Within r²SCAN, RuCoGaGe (space group F-43m) is found to have a volume of 12.7 Å³/atom.
CaPt2GaGe (space group I4mm) was studied in optB86b-vdW, where its volume equals 18.6 Å³/atom.
Experimentally, Ca2In (Pnma) has a volume of 32.53 Å³/atom (diffraction). Within OFR2, Ca2In (space group I4/mmm) is found to have a volume of 32.0 Å³/atom.
Experimentally, unstrained La2O3 (Ia-3) has a volume of 18.62 Å³/atom (diffraction). Within LDA, A-La2O3 (+0.75% uniaxial deformation along [1-100]) is found to have a volume of 15.6 Å³/atom.
Within HSE06, PbSn2S2Se (space group Cmc21) is found to have a volume of 28.1 Å³/atom.
Within optB88-vdW, TaGaSCl4 (space group C2) is found to have a volume of 24.9 Å³/atom.
Within r²SCAN, LiSbSe2 (space group R-3m) is found to have a volume of 23.1 Å³/atom.
Li3UO4 (space group I4/mmm) (+1% uniaxial deformation along [100]) was studied in HISS, where its volume equals 10.4 Å³/atom.
Within PET-MAD-S 1.6 (machine-learned potential), ZrVSn (space group P4/nmm) is found to have a volume of 19.8 Å³/atom.
Within HSE06, NiAgIn4 (space group P4/mmm) is found to have a volume of 21.8 Å³/atom.
NaBaSF (space group P4/nmm) was studied in r²SCAN, where its volume equals 22.6 Å³/atom.
Within PBEsol, NbMoN2 (space group Pnnm) is found to have a volume of 10.2 Å³/atom.
Within r²SCAN-L, LaYCo (space group Immm) is found to have a volume of 26.1 Å³/atom.
Measurements on unstrained SiS2 (I-42d) find a volume of 21.34 Å³/atom (diffraction). Within PBEsol, tetragonal SiS2 (-0.5% uniaxial deformation along [100]) is found to have a volume of 21.6 Å³/atom.
AcScSeO6 (space group P312) was studied in r²SCAN, where its volume equals 13.8 Å³/atom.
Within r²SCAN+rVV10, Re3S3Se2Te (space group Cm) is found to have a volume of 20.1 Å³/atom.